DFT results

Crystal & Space group & System & observed & Functional & Remark & Result \\
\hline
rhombohedral Li4AgInSn2 intermetallic & R-3m & +1.5% uniaxial strain along [11-20], other dimensions held & - & PET-OMat-S (machine-learned potential) & - & strain energy Es 0.897 meV/atom; tension-positive uniaxial stress 1.020 GPa \\
tetragonal strontium magnesium molybdate & - & +2.4% uniaxial strain along [100] & unstrained Sr2MgMoO6 (P-1): volume = 12.27 Å³/atom (diffraction) & GGA-PBEsol & - & atomic volume 12.3 Å³/atom \\
orthorhombic rubidium lithium tantalum oxide RbLiTa2O6 & Amm2 & - & - & MACE-MPA-0 (machine-learned potential) & - & ΔHf -2.75 eV per atom \\
monoclinic Sn4SSeTe6 & Pm & on the lattice of Mo4SSeTe6 & - & r2SCAN+rVV10 & doubtful: the cells may differ in a second way, such as a distortion that only some of them made, so their differences needn't come from the stated change & N(E) within ~0.4 eV of EF 0.539 states/eV per atom \\
breithauptite (NiSb) & P63/mmc & -1% biaxial strain in the (0001) plane & unstrained NiSb (P63/mmc): volume = 17.22 Å³/atom (diffraction) & MACE-MPA-0 (machine-learned potential) & - & atomic volume 17.5 Å³/atom \\
Ge4STe3 & Pm & +4.5% biaxial strain in the (010) plane & - & GW (G0W0 from PBE) & doubtful: the cells may differ in a second way, such as a distortion that only some of them made, so their differences needn't come from the stated change & calculated min. direct gap 0.591 eV \\
hexagonal AlB5N6 & P-62m & +4.5% biaxial strain in the (0001) plane, other dimensions held & - & PBE+D3(BJ) & - & calculated min. direct gap 3.005 eV \\
tetragonal potassium scandium niobium oxide KScNb2O6 & P4/mmm & at 5 GPa & - & GGA-PBE & - & atomic volume 12.5 Å³/atom \\
trigonal VSnSSe3 & P3m1 & - & - & LDA & doubtful: it includes the strain energy of another functional's geometry & ΔHf -0.46 eV per atom \\
orthorhombic strontium manganese oxide Sr2Mn2O5 & Pbam & - & ordered moment = 3.44 μB (for Mn, 20 K, neutron powder diffraction) & PBE+U & not the ground state & maximum site-projected spin moment 3.809 μB \\
coesite (silica) & - & - & volume = 11.38 Å³/atom (diffraction) & GGA-PBEsol & - & atomic volume 11.6 Å³/atom \\
orthorhombic K2GeAs2 & Ibam & +3% biaxial strain in the (001) plane & unstrained K2GeAs2 (Ibam): volume = 30.58 Å³/atom (diffraction) & GGA-PBEsol & - & atomic volume 31.8 Å³/atom \\
Ta2O5 & Pmm2 & -0.8% biaxial strain in the (001) plane & - & LDA & - & conduction-band effective mass 0.57 m_e \\
tetragonal magnesium cadmium zinc oxide Mg2CdZnO4 & P4/mmm & -0.5% biaxial strain in the (100) plane & - & PW91 & - & strain energy Es 0.409 meV/atom; mean in-plane stress (negative in compression) -1.194 GPa \\
AsBiSe2Te & R3m & - & - & PBE+D3(BJ) & - & ΔHf -0.17 eV per atom \\
Cr3Si-type Mo3Pt & - & +2% biaxial strain in the (111) plane & - & WC & doubtful: the average over energy may be far from the value at the Fermi level itself, and can even change the other way & N(E) within ~0.2 eV of EF 1.063 states/eV per atom \\
γ-gallium selenide & R3m & - & band gap = 2.1 eV (Photoluminescence) & r²SCAN & - & calculated band gap 1.47 eV \\
B1 scandium nitride & - & - & Debye temperature = 721 K & GGA-PBE & - & VRH Poisson's ratio 0.188; longitudinal acoustic velocity (polycrystalline average) 9.807 km s⁻¹; polycrystalline transverse sound velocity 6.081 km s⁻¹; elastic-constant Debye temperature TD 884.2 K \\
Sn2Cd2P2IBr & - & nanosheet & - & HSE06+D3(BJ) & doubtful & CBM depth below vacuum 4.11 eV \\
monoclinic ordered PbSe0.4Te0.6 & C2/m & -1% biaxial strain in the (001) plane & - & GFN1-xTB (tight binding) & - & atomic volume 28.0 Å³/atom \\
thortveitite-type cadmium pyrovanadate & - & - & Cd2V2O7 (P-1): volume = 12.79 Å³/atom (296 K, diffraction) & r²SCAN & - & atomic volume 14.2 Å³/atom \\
orthorhombic CoSO4 (cobalt sulfate) & Cmcm & at 1.5 GPa & CoSO4 (α, Cmcm) at ambient pressure: ordered moment = 3.3 μB (for Co, 4.2 K) & HSE & - & maximum site-projected spin moment 2.622 μB \\
LiScAs2O7 & C2 & - & - & r²SCAN & - & calculated band gap 4.17 eV \\
hexagonal SbI3 (antimony triiodide) & P63 & -2.4% uniaxial strain along [11-20] & unstrained SbI3 (R-3): volume = 42.20 Å³/atom (diffraction) & LDA & doubtful & atomic volume 38.0 Å³/atom \\